* HfSSe, 2D sheet: rev-vdW-DF2 formation energy per atom -1.48 eV atom⁻¹
* Sc4RuCo [I422]: r2SCAN meta-GGA mean atomic volume 19.2 Å3/atom
* ordered ZnTe₀.₂₅S₀.₂₅Se₀.₅ [I4̄, #82], m/n superlattice, m = 1, n = 1: r2SCAN meta-GGA formation energy per atom -0.78 eV atom⁻¹
* ordered TiPdSi₀.₅Ge₀.₅ [P2₁/m, #11], m/n superlattice, m = 2, n = 2: PET-OMat-S (machine-learned potential) bulk elastic modulus 156 GPa
* germanium carbide (GeC) [Cmmm, #65]: GFN1-xTB (tight binding) mean atomic volume 16.9 Å3/atom
* MoNi3Cu4 [P-4m2]: BLYP magnetic moment per atom 0.00 Bohr magnetons per atom
* MgZnPN₃ [Cm, #8], m/n superlattice, m = 2, n = 2: DFT (PBEsol) calculated electronic band gap 2.98 eV
* WCr₅ [Cmmm, #65]: SevenNet-0 (machine-learned potential) formation energy per atom -0.07 eV atom⁻¹
* Sb₂As₅P₅ [Pc, #7], m/n superlattice, m = 2, n = 2: PET-OMAD-S (machine-learned potential) bulk elastic modulus 32 GPa
* ordered AlSiSb₀.₅P₀.₅ [Pc, #7], m/n superlattice, m = 2, n = 2: HSE06 hybrid DFT calculated electronic band gap 1.09 eV
* ordered Hf₀.₅Zr₀.₅RhPdAg [Pmmm, #47], m/n superlattice, m = 2, n = 2: DFT (PBEsol) reflectance R at λ = 589 nm 60.44 %, refractive index at 589 nm 5.829, extinction coefficient at 589 nm 3.507, refractive index at 193 nm 1.198, extinction coefficient at 193 nm 1.999
* ordered CdTe₀.₅S₀.₅Se₂ [C2/m, #12], m/n superlattice, m = 1, n = 1: r2SCAN meta-GGA crystallographic density Dx 5.861 g/cm^3, average distance from each atom to its closest neighbor 2.652 Å, unit cell dimension a 7.552 Å, lattice parameter b 3.841 Å, c lattice constant 13.69 Å, cell angle beta (conventional cell) 90.80 degrees
* ordered BaAl₀.₅Ga₀.₅SnH [P3m1, #156], m/n superlattice, m = 1, n = 1: r²SCAN+D3(BJ) calculated electronic band gap 0.73 eV
* Sc₂AuCd [P4/mmm, #123]: AM05 (remark: doubtful: it includes the strain energy of another functional's geometry) formation energy per atom -0.57 eV atom⁻¹
* NiPtZn6 [P4/nmm], 2 + 2 superlattice: r2SCAN meta-GGA formation energy per atom -0.30 eV atom⁻¹
* NbMoC₂ [P6₃/mmc, #194]: vdW-DF electronic density of states near the Fermi level (within about 0.4 eV) 0.790 states/eV per atom
* LaYTa₂O₈ [Cm, #8], m/n superlattice, m = 1, n = 1: r2SCAN meta-GGA formation energy per atom -3.53 eV atom⁻¹
* SrCu₂O₂ [I4₁/amd, #141]: MACE-MPA-0 (machine-learned potential) formation energy per atom -1.48 eV atom⁻¹
* Li3AgH4S4 [P2]: HSE06 hybrid DFT calculated electronic band gap 3.99 eV
* SrNi₂Ge [R3̄m, #166]: r2SCAN meta-GGA formation energy per atom -0.43 eV atom⁻¹
* ordered Zr₂Te₀.₂₅Se₀.₅S₀.₂₅ [Cm, #8], m/n superlattice, m = 1, n = 1: optPBE-vdW calculated electronic band gap 0.00 eV
* Cu₃Ag₃Al₂ [Pmm2, #25], m/n superlattice, m = 1, n = 1: DFT (PBEsol) bulk elastic modulus 131 GPa
* TiSnS₄ [I4̄, #82], m/n superlattice, m = 1, n = 1: r2SCAN meta-GGA electron effective mass m* 0.68 m₀
* Cu₂Al₃ [P3̄m1, #164]: HSE06 hybrid DFT calculated electronic band gap 0.00 eV
* CaMgSbI, 2D sheet, two monolayers stacked with a 180° twist, iodine above calcium: HSE06+D3 unit cell dimension a 4.607 Å, average distance from each atom to its closest neighbor 2.988 Å, thickness between the outermost atoms 25.48 Å, interlayer separation d (center to center) 14.48 Å
* Hf₄Pd [I4/mmm, #139]: r2SCAN meta-GGA formation energy per atom -0.28 eV atom⁻¹
* Cu₆InSn [P4/nmm, #129], m/n superlattice, m = 2, n = 2: DFT (PBEsol) bulk elastic modulus 133 GPa
* ScInNb2O8 [P2], 1 + 1 superlattice: SevenNet-0 (machine-learned potential) formation energy per atom -2.57 eV atom⁻¹
* Ti2PSe2, sheet, two layers, parallel, Se over P: TM electronic density of states near the Fermi level (within about 0.2 eV) 0.399 states/eV per atom
* Cu3Au-type TiPt₃: r2SCAN meta-GGA mean atomic volume 15.1 Å3/atom [lab value: volume = 14.80 Å³/atom (diffraction)]
* Mo₂IrCo [I4/mmm, #139]: HSE06 hybrid DFT calculated electronic band gap 0.00 eV
* LaYAl₂O₆ [P4/mmm, #123], m/n superlattice, m = 2, n = 2: DFT (PBEsol) photon energy at which the absorption coefficient reaches 10 μm⁻¹ 4.639 eV, reflectance R at λ = 589 nm 15.02 %, refractive index at 589 nm 2.265, extinction coefficient at 589 nm 0.000, refractive index at 193 nm 2.587, extinction coefficient at 193 nm 1.100